Computed values

Formula	Symmetry	System	Functional	Result	expt.
Bi4Te4SeS	P2/m	-	HSE06+D3(BJ)	bulk modulus B0 43 GPa	-
ordered In0.2Al0.8N	Imm2	-2% biaxial strain parallel to (001)	PBEsol	atomic volume 11 A^3/atom	-
Li3SeO4F	P-43m	-	HSE06	theoretical band gap 6.3 eV	-
CuNiPtHf	Pmmm	-	WC	near-Fermi-level density of states (DOS, window half-width ≈ 0.2 eV) 0.787 states/eV per atom; average Fermi velocity 2.954 10⁵ m/s	-
MoNi	P4/nmm	-	HISS	theoretical band gap 0.0 eV	-
Ca3AsIBr2	P4/mmm	-	optB88-vdW	theoretical band gap 1.4 eV	-
PdK2Br4	I4/mmm	-	SCAN	atomic volume 33 A^3/atom	PdK2Br4 (P4/mmm): volume 33.79 Å³/atom (diffraction)
ZnCdMgS3	R3m	-2% uniaxial deformation along [11-20]	r2SCAN	total energy per atom referenced to zero strain 1.795 meV per atom; uniaxial stress (+ tensile, − compressive) -1.290 GPa	-